DFT results

SrFe2O5 [C2/m] by r2SCAN+U => average volume per atom 12.2 Å³ per atom
orthorhombic intermetallic SrAgBi [Pnma, no. 62] by r2SCAN+rVV10 => average volume per atom 28.7 Å³ per atom; vs observed: SrAgBi (P63/mmc): volume = 29.10 Å³/atom (diffraction)
monoclinic C<sub>9</sub>S [C2/m, no. 12], (001) slab by r2SCAN+rVV10 => surface formation energy 0.23 J m-2
monoclinic La<sub>2</sub>Co<sub>3</sub>O<sub>7</sub> (lanthanum cobalt oxide) [P2<sub>1</sub>, no. 4] by DFT-r2SCAN => ΔH<sub>f</sub> -2.24 eV atom⁻¹
orthorhombic Ti<sub>4</sub>MnN<sub>2</sub> (titanium manganese nitride) [Cmcm, no. 63] by DFT-r2SCAN => average volume per atom 12.0 Å³ per atom
PtZrIrS5 [C2/m] by r2SCAN+rVV10 => magnetization M 0.00 μB per atom
trigonal CaCd<sub>2</sub>Cl<sub>6</sub> (calcium cadmium chloride) [P-31m, no. 162] by r2SCAN, of the electrons alone, at long wavelengths => index of refraction 1.769, Δn 0.039
Ca3LaGaSb4 [P-43n] by DFT-r2SCAN => crystallographic density D<sub>x</sub> 4.79 g/cm^3, energy above the lowest-energy combination of other phases 17 meV/atom, cohesive energy (E<sub>coh</sub>) 3.67 eV atom⁻¹